Computed values

Ni3Cu3Sn2 (Pmm2), +1% (001) biaxial strain by GGA-PBE => DOS near EF (about ±0.2 eV) 0.549 states/eV per atom, E_strain 1.277 meV atom⁻¹
delta-NbN by GGA-PBEsol => DOS near EF (about ±0.2 eV) 0.504 states/eV per atom
SnSi4C2Ge3 (Cm) by GGA-PBE => DOS near EF (about ±0.2 eV) 0.117 states/eV per atom
HfZrW4 (F-43m), +4.5% biaxial strain in the (001) plane by TPSS => DOS near EF (about ±0.2 eV) 0.474 states/eV per atom
Ta2WMoC4 (Amm2) by GGA-PBEsol => DOS near EF (about ±0.2 eV) 0.617 states/eV per atom, Hill-averaged shear modulus GH 200.1 GPa, Young's modulus (Voigt–Reuss–Hill average) 502.8 GPa, Poisson's ratio νH in the Hill approximation 0.257, longitudinal wave speed cL in a polycrystal 6.774 km/s, polycrystalline transverse sound velocity 3.876 km/s
Ti3NiSi4 (Pm), uniaxial [001] strain of -1.5% by GGA-PBE => DOS near EF (about ±0.2 eV) 0.517 states/eV per atom, E_strain 0.343 meV atom⁻¹, stress along the uniaxial loading direction (positive for tension) -0.514 GPa
Hf4Al2CN (P-3m1) by TPSS => DOS near EF (about ±0.2 eV) 0.347 states/eV per atom
PtAl4 (I4/m) by GGA-PBEsol => DOS near EF (about ±0.2 eV) 0.376 states/eV per atom
CeS (Fm-3m), in the unit cell of LaS by WC (remark: doubtful) => DOS near EF (about ±0.2 eV) 3.135 states/eV per atom, spin polarization ratio near the Fermi energy 66.83 %
HfTaNb2N4 (P2/m) by revPBE => DOS near EF (about ±0.2 eV) 0.375 states/eV per atom
MgZnSSe (P4/mmm) by GGA-PBEsol (remark: doubtful) => DOS near EF (about ±0.2 eV) 0.097 states/eV per atom
RuIrSi2 (P2_1) by GGA-PBEsol => DOS near EF (about ±0.2 eV) 0.681 states/eV per atom
TiPdZn2 (P4/mmm), +0.8% (100) biaxial strain by GGA-PBEsol => DOS near EF (about ±0.2 eV) 0.822 states/eV per atom, average electron speed at the Fermi level 3.465 10⁵ m/s, E_strain 0.432 meV atom⁻¹, average of the two in-plane principal stresses (tension taken as positive) 0.605 GPa
CaAu2Cd (Fm-3m), in the unit cell of CaPd2Cd by LDA (VWN) => DOS near EF (about ±0.2 eV) 0.365 states/eV per atom, average electron speed at the Fermi level 9.797 10⁵ m/s
SnGeSi (P-3m1) by rSCAN => DOS near EF (about ±0.2 eV) 0.024 states/eV per atom
La2BiAlO6 (P4/mmm) by r²SCAN (remark: doubtful) => DOS near EF (about ±0.2 eV) 0.274 states/eV per atom
Pt2HfSi (P2_1/m) by PBE+SOC => DOS near EF (about ±0.2 eV) 0.432 states/eV per atom
Ag5NiSn2 (Pmm2), +2.4% uniaxial strain along [001], other dimensions held by RPBE => DOS near EF (about ±0.2 eV) 0.401 states/eV per atom, E_strain 3.447 meV atom⁻¹, stress along the uniaxial loading direction (positive for tension) 2.064 GPa
Zr4CdAlC2 (P-6m2), -1.5% (0001) biaxial strain by GGA-PBE => DOS near EF (about ±0.2 eV) 0.582 states/eV per atom, E_strain 7.830 meV atom⁻¹, average of the two in-plane principal stresses (tension taken as positive) -4.417 GPa
Ba2TiVO6 (P4/mmm) by GGA-PBE => DOS near EF (about ±0.2 eV) 0.244 states/eV per atom, spin polarization ratio near the Fermi energy 81.50 %, highest spin magnetic moment among all atomic sites 0.866 μ_B
SnSi4C (P3m1), +1.6% (0001) biaxial strain by r²SCAN => DOS near EF (about ±0.2 eV) 0.141 states/eV per atom, E_strain 4.541 meV atom⁻¹, average of the two in-plane principal stresses (tension taken as positive) 2.547 GPa
cubic VC, pressurized to 12 GPa by LDA => DOS near EF (about ±0.2 eV) 0.516 states/eV per atom, average electron speed at the Fermi level 4.983 10⁵ m/s
ZrN (P6_3/mmc), in the unit cell of NbN by GGA-PBE => DOS near EF (about ±0.2 eV) 0.310 states/eV per atom, average electron speed at the Fermi level 5.105 10⁵ m/s, directionally averaged bare plasma frequency 5.792 eV, basal-plane Drude plasma energy ħω_p 4.478 eV, bare c-axis plasma frequency ωp,c 7.782 eV, bulk resistivity × MFP, directional mean 9.799 10⁻¹⁶ Ω m² [experiment: ZrN (Fm-3m): plasma energy 8.08 eV (film, Drude-Lorentz fit to a published dielectric function), plasma energy 7.35 eV (film, 295 K, Drude-Lorentz fit to published optical spectra), plasma energy 8.07 eV (film, 295 K, Drude-Lorentz fit to published optical spectra)]
TiWO5 (Amm2), -3.6% biaxial strain in the (001) plane, other dimensions held by GGA-PBEsol => DOS near EF (about ±0.2 eV) 0.091 states/eV per atom, E_strain 71.06 meV atom⁻¹, average of the two in-plane principal stresses (tension taken as positive) -25.55 GPa
CaCu5-type LaNi5 by LDA => DOS near EF (about ±0.2 eV) 1.189 states/eV per atom, highest spin magnetic moment among all atomic sites 0.001 μ_B, spin polarization ratio near the Fermi energy -22.92 %
CrSi2-type TaGe2, +1.5% (0001) biaxial strain by GGA-PBEsol => DOS near EF (about ±0.2 eV) 0.371 states/eV per atom, E_strain 7.609 meV atom⁻¹, average of the two in-plane principal stresses (tension taken as positive) 5.105 GPa
Co3Al (P-3m1) by GGA-PBEsol (remark: not the ground state) => DOS near EF (about ±0.2 eV) 1.107 states/eV per atom, average electron speed at the Fermi level 2.467 10⁵ m/s, spin polarization ratio near the Fermi energy -48.58 %, highest spin magnetic moment among all atomic sites 1.699 μ_B
CsCl-type RuSi (Pm-3m) by GGA-PBE => DOS near EF (about ±0.2 eV) 0.129 states/eV per atom, Hill-averaged shear modulus GH 104.8 GPa, Young's modulus (Voigt–Reuss–Hill average) 276.3 GPa, structural energy difference relative to the P213 form 6.13 meV atom⁻¹, Poisson's ratio νH in the Hill approximation 0.319, longitudinal wave speed cL in a polycrystal 6.827 km/s
Hf2CN (R-3m), +0.5% biaxial strain in the (0001) plane by GGA-PBE => DOS near EF (about ±0.2 eV) 0.216 states/eV per atom, average electron speed at the Fermi level 9.185 10⁵ m/s
Hf2IrNi (P4/mmm) by GGA-PBE => DOS near EF (about ±0.2 eV) 0.940 states/eV per atom, average electron speed at the Fermi level 3.608 10⁵ m/s
TiTa2W3 (P2/m), +2.4% biaxial (100) strain at constant perpendicular cell length by GGA-PBE => DOS near EF (about ±0.2 eV) 1.058 states/eV per atom, E_strain 28.81 meV atom⁻¹, average of the two in-plane principal stresses (tension taken as positive) 11.04 GPa
GeInSbS4 (I-4m2) by revTPSS => DOS near EF (about ±0.2 eV) 0.102 states/eV per atom